{"formula": "zinc hydrazinecarboxylate", "sg": "Pc", "measured": "volume 8.71 Å³/atom (diffraction)", "xc": "r2SCAN+rVV10", "average volume per atom [Å³/atom]": 8.2}
{"formula": "Cs2Sc2NpS6", "sg": "C2/m", "xc": "r2SCAN+rVV10", "average volume per atom [Å³/atom]": 28.6}
{"formula": "SrMg3Ag", "sg": "P2_1/m", "xc": "r2SCAN", "average volume per atom [Å³/atom]": 26.1}
{"formula": "NbSe2IBr", "sg": "P-1", "xc": "r2SCAN+rVV10", "average volume per atom [Å³/atom]": 28.0}
{"formula": "Sc8CTe4Se3", "sg": "R-3m", "xc": "r2SCAN", "average volume per atom [Å³/atom]": 21.8}
{"formula": "Rb3Pu3SbSe8", "sg": "R-3m", "xc": "r2SCAN+rVV10", "average volume per atom [Å³/atom]": 32.9}
{"formula": "MgNb2Ir3", "sg": "P4/mmm", "xc": "r2SCAN", "average volume per atom [Å³/atom]": 15.6}
{"formula": "Na3PuV2S6", "sg": "C2/m", "xc": "r2SCAN", "average volume per atom [Å³/atom]": 19.6}